1. tetragonal V2Fe (I4/mmm, No. 139): GGA-PBEsol N(E) within ~0.2 eV of EF 0.991 states/eV per atom, average vF 2.912 10⁵ m/s, electron spin polarization in an energy window around EF 26.13 %, shear modulus (VRH average) 85.71 GPa, Young's modulus (Voigt–Reuss–Hill average) 228.8 GPa, second-order elastic constant C11 342.5 GPa
2. D022 NbPd3 (I4/mmm, No. 139), (001) biaxial strain, ε = -1.2%: LDA N(E) within ~0.2 eV of EF 0.453 states/eV per atom, average vF 4.705 10⁵ m/s, ΔE vs. the undeformed cell 4.877 meV per atom, average in-plane stress (σxx + σyy)/2 (tensile > 0) -4.348 GPa
3. Ni6In2SnSb (P-6m2): SCAN N(E) within ~0.2 eV of EF 0.578 states/eV per atom
4. monoclinic Mo2Cr3C2 (C2/m, No. 12), ε_[100] = +2.4%, uniaxial: GGA-PBEsol (remark: doubtful: the average over energy may be far from the value at the Fermi level itself, and can even change the other way) N(E) within ~0.2 eV of EF 0.651 states/eV per atom
5. tetragonal LuSc2ZnN (P4/mmm, No. 123): mBEEF N(E) within ~0.2 eV of EF 0.640 states/eV per atom
6. rhombohedral Sn2Te3 (R-3m, No. 166): r²SCAN N(E) within ~0.2 eV of EF 0.483 states/eV per atom
7. rhombohedral CuSnBi (R-3m, No. 166), cell parameters taken from NiSnBi: r2SCAN+rVV10 N(E) within ~0.2 eV of EF 0.400 states/eV per atom
8. trigonal Ta2Cr3C2N3 (P3m1, No. 156), ε_biax = -2.25% in the (0001) plane, all other strains zero: GGA-PBEsol N(E) within ~0.2 eV of EF 0.220 states/eV per atom, ΔE vs. the undeformed cell 25.30 meV per atom, average in-plane stress (σxx + σyy)/2 (tensile > 0) -20.37 GPa
9. AgFeIr2 (Fm-3m): PBEsol+SOC N(E) within ~0.2 eV of EF 1.048 states/eV per atom, largest local magnetic moment (spin contribution) 2.872 μB, largest magnitude of the atomic orbital moment μL 0.117 μB
10. tetragonal HfNbAg (I4mm, No. 107), cell parameters taken from HfZrAg: PBEsol+SOC N(E) within ~0.2 eV of EF 1.441 states/eV per atom
11. orthorhombic TaW3 (Immm, No. 71): EV93 N(E) within ~0.2 eV of EF 0.365 states/eV per atom, average vF 7.452 10⁵ m/s
12. orthorhombic ordered Sn0.5Si3.5C (Imm2, No. 44): rMS-RPBEl N(E) within ~0.2 eV of EF 0.210 states/eV per atom
13. orthorhombic Ti3Sn, 12 GPa: OFR2 N(E) within ~0.2 eV of EF 0.834 states/eV per atom
14. orthorhombic LuZr4In (Cmmm, No. 65): r²SCAN N(E) within ~0.2 eV of EF 1.003 states/eV per atom
15. B2 NiMn (Pm-3m, No. 221): WC N(E) within ~0.2 eV of EF 0.807 states/eV per atom, average vF 3.202 10⁵ m/s, electron spin polarization in an energy window around EF -62.94 %, largest local magnetic moment (spin contribution) 3.326 μB
16. Zr2N2Te (P-3m1), +1.5% uniaxial strain along [11-20]: r²SCAN N(E) within ~0.2 eV of EF 0.105 states/eV per atom, ΔE vs. the undeformed cell 1.980 meV per atom, uniaxial stress (tension positive) 2.579 GPa
17. monoclinic Ca3Li4In2 (C2/m, No. 12): r²SCAN N(E) within ~0.2 eV of EF 0.473 states/eV per atom
18. B2 RhIn, ε_biax = +1% in the (110) plane, all other strains zero: r2SCAN+rVV10 N(E) within ~0.2 eV of EF 0.585 states/eV per atom, average vF 3.884 10⁵ m/s, ΔE vs. the undeformed cell 3.643 meV per atom, average in-plane stress (σxx + σyy)/2 (tensile > 0) 3.672 GPa
19. Cr3Si-type Mo3Si: WC (remark: doubtful) N(E) within ~0.2 eV of EF 0.501 states/eV per atom
20. tetragonal Hf3ScP2 (P-4m2, No. 115), cell parameters taken from Hf3ScAs2: rSCAN N(E) within ~0.2 eV of EF 0.674 states/eV per atom
21. orthorhombic Ag2AuCu5 (Amm2, No. 38), 15 GPa: r2SCAN+D3(BJ) N(E) within ~0.2 eV of EF 0.256 states/eV per atom
22. Mn2AlB2 MAB phase (Cmmm, No. 65), (100) biaxial strain, ε = +1.2%: r²SCAN N(E) within ~0.2 eV of EF 0.325 states/eV per atom, electron spin polarization in an energy window around EF 68.13 %, largest local magnetic moment (spin contribution) 0.549 μB [experimental value: unstrained Mn2AlB2 (Cmmm): ordered moment = 0.71 μB (for Mn, at 1.6 K, by neutron diffraction)]
23. hexagonal ZrMnGe (P-62m, No. 189): r²SCAN N(E) within ~0.2 eV of EF 0.368 states/eV per atom, electron spin polarization in an energy window around EF 40.87 %, largest local magnetic moment (spin contribution) 3.213 μB
24. tetragonal Y2FePt3Si4 (P-4m2, No. 115): HSE N(E) within ~0.2 eV of EF 0.288 states/eV per atom, shear modulus (VRH average) 75.45 GPa, Young's modulus (Voigt–Reuss–Hill average) 197.0 GPa, second-order elastic constant C11 267.6 GPa, second-order elastic constant C12 100.8 GPa, second-order elastic constant C13 133.2 GPa
25. tetragonal Cu3Sn2Sb (P4/mmm, No. 123): rSCAN (remark: doubtful) N(E) within ~0.2 eV of EF 0.391 states/eV per atom
26. orthorhombic Ir5Ni (Cmmm, No. 65): GGA-PBEsol N(E) within ~0.2 eV of EF 1.269 states/eV per atom, shear modulus (VRH average) 192.5 GPa, Young's modulus (Voigt–Reuss–Hill average) 489.4 GPa, Voigt-Reuss-Hill Poisson ratio ν_VRH 0.271, polycrystalline longitudinal sound velocity 5.426 km/s, transverse elastic wave velocity in the polycrystal 3.041 km/s
27. orthorhombic AlW3 (Immm, No. 71): MS1 N(E) within ~0.2 eV of EF 0.638 states/eV per atom, average vF 4.231 10⁵ m/s
28. hexagonal Nb2Sn (P63/mmc, No. 194): HSE N(E) within ~0.2 eV of EF 0.715 states/eV per atom
29. hexagonal Cr4NiGaC2 (P-6m2, No. 187): GGA-PBEsol N(E) within ~0.2 eV of EF 1.016 states/eV per atom
30. Hf4ZrRh (P4/mmm): GGA-PBEsol N(E) within ~0.2 eV of EF 1.018 states/eV per atom, shear modulus (VRH average) 51.30 GPa, Young's modulus (Voigt–Reuss–Hill average) 135.4 GPa, second-order elastic constant C11 206.1 GPa, second-order elastic constant C12 83.00 GPa, second-order elastic constant C13 102.8 GPa
31. Ba5In (P4/mmm), +2% uniaxial strain along [100]: GGA-PBEsol N(E) within ~0.2 eV of EF 1.530 states/eV per atom, ΔE vs. the undeformed cell 1.321 meV per atom, uniaxial stress (tension positive) 0.408 GPa
32. NaCl-type HgTe, 1 GPa: WC N(E) within ~0.2 eV of EF 0.549 states/eV per atom, average vF 8.671 10⁵ m/s